DFT results

crystal; space group; case; method; remark; result; observed
tetragonal Sn2Pb3Ca2Sb; P-4m2, no. 115; -; RPBE; -; density of states within about 0.4 eV of the Fermi level 0.489 states/eV per atom; -
trigonal Cu3NiCo2; P-3m1, no. 164; substitutional Pd on the Co site (PdCo), doped with 25% palladium; DFT-PBE; -; "density of states within about 0.4 eV of the Fermi level 0.829 states/eV per atom; spin polarisation near the Fermi level -56.88 %; net spin moment of the cell 6.363 μB; largest spin moment on one atom 1.716 μB"; -
trigonal Ti3LiS6; P-3m1, no. 164; -; DFT-r2SCAN; -; density of states within about 0.4 eV of the Fermi level 0.337 states/eV per atom; -
rhombohedral NbCrC2; R-3m, no. 166; neutral O interstitial (O_{i}), 28-atom host supercell; DFT-PBEsol; -; "density of states within about 0.4 eV of the Fermi level 0.523 states/eV per atom; spin polarisation near the Fermi level 26.16 %; net spin moment of the cell 9.6 μB; largest spin moment on one atom 1.528 μB"; -
tetragonal TiHf3C2N2; P4mm, no. 99; substitutional S on the N site (SN) (next to 2 Hf and 4 Ti), 1-in-8 replacement; PW91; -; density of states within about 0.4 eV of the Fermi level 0.217 states/eV per atom; -
rhombohedral Fe3Co3LiSi2Ge2; R3m, no. 160; -; DFT-PBE; -; "density of states within about 0.4 eV of the Fermi level 0.781 states/eV per atom; spin polarisation near the Fermi level -41.44 %; largest spin moment on one atom 1.820 μB; energy of mixing from LiCo3Fe3Ge4 and LiCo3Fe3Si4 in the R3m structure 7.077 meV/atom"; -
rhombohedral Al2PBi; R-3m, no. 166; substitutional Hf on the Al site (HfAl), 12.5% Hf doping, -1.2% biaxial strain in the (0001) plane; DFT-PBE; -; density of states within about 0.4 eV of the Fermi level 0.450 states/eV per atom; -
tetragonal Hf8N5; P-4m2, no. 115; -; DFT-PBEsol; -; density of states within about 0.4 eV of the Fermi level 0.445 states/eV per atom; -
hexagonal AlRu3YSi; P-6m2, no. 187; -; DFT-PBEsol; -; density of states within about 0.4 eV of the Fermi level 0.927 states/eV per atom; -
HfMoSi; Pnma; -; DFT-PBE; -; density of states within about 0.4 eV of the Fermi level 0.434 states/eV per atom; -
Ni; Fm-3m; -; PW91; -; "density of states within about 0.4 eV of the Fermi level 1.464 states/eV per atom; spin polarisation near the Fermi level -70.14 %; largest spin moment on one atom 0.644 μB"; ordered moment = 0.6 μB (for Ni, reduced to saturation at 0 K)
rutile-type IrO2; -; neutral B interstitial (B_{i}), 24-atom host supercell; DFT (LDA); -; density of states within about 0.4 eV of the Fermi level 0.397 states/eV per atom; -
CrCTe; Pmn21; -; RPBE; -; "density of states within about 0.4 eV of the Fermi level 0.361 states/eV per atom; spin polarisation near the Fermi level 62.44 %; largest spin moment on one atom 2.521 μB"; -
rhombohedral ScRuBi2O6; R3, no. 146; substitutional Si on the Bi site (SiBi) (site 1 of 2), 1-in-6 replacement; DFT-PBEsol; doubtful; "density of states within about 0.4 eV of the Fermi level 0.270 states/eV per atom; spin polarisation near the Fermi level -61.10 %"; -
L12 AgAu3; Pm-3m, no. 221; substitutional Mg on the Ag site (MgAg), 1-in-8 replacement; DFT-r2SCAN; -; density of states within about 0.4 eV of the Fermi level 0.282 states/eV per atom; -
orthorhombic NbTiGe4; F222, no. 22; -; WC; -; density of states within about 0.4 eV of the Fermi level 0.357 states/eV per atom; -
cubic PtNi7; Fm-3m, no. 225; substitutional Au on the Ni site (AuNi) (next to 12 Ni), doped with 3.57% gold; DFT-PBE; -; "density of states within about 0.4 eV of the Fermi level 1.536 states/eV per atom; spin polarisation near the Fermi level -60.38 %; net spin moment of the cell 18.03 μB; largest spin moment on one atom 0.763 μB"; -
orthorhombic Ti3TaSi4; Pmmm, no. 47; substitutional W on the Ta site (WTa), 1-in-4 replacement; DFT (LDA); -; density of states within about 0.4 eV of the Fermi level 0.595 states/eV per atom; -
trigonal NbWS2Se2; P3m1, no. 156; -; DFT-PBE; -; density of states within about 0.4 eV of the Fermi level 0.385 states/eV per atom; -
tetragonal Cu7Ag2Au3; P-4m2, no. 115; substitutional Mn on the Cu site (MnCu) (site 2 of 4), doped with 14.3% manganese; DFT (LDA); -; "density of states within about 0.4 eV of the Fermi level 0.369 states/eV per atom; spin polarisation near the Fermi level -29.38 %; net spin moment of the cell 4.189 μB; largest spin moment on one atom 3.778 μB"; -
trigonal Al2InCaAs; P3m1, no. 156; -; DFT-PBE; -; density of states within about 0.4 eV of the Fermi level 0.366 states/eV per atom; -
Pt4AlGa7; P-43m; Si substituting for Ga (site 2 of 3), 1 in 28; DFT-PBEsol; doubtful; density of states within about 0.4 eV of the Fermi level 0.337 states/eV per atom; -
orthorhombic ZrMg14Li; Amm2, no. 38; neutral Mg monovacancy (VMg) (site 2 of 7), 32-atom host supercell; rev-vdW-DF2; -; density of states within about 0.4 eV of the Fermi level 0.501 states/eV per atom; -
trigonal MoWNb; P3m1, no. 156; neutral W monovacancy (VW), 27-atom host supercell; DFT-PBEsol; -; density of states within about 0.4 eV of the Fermi level 0.669 states/eV per atom; -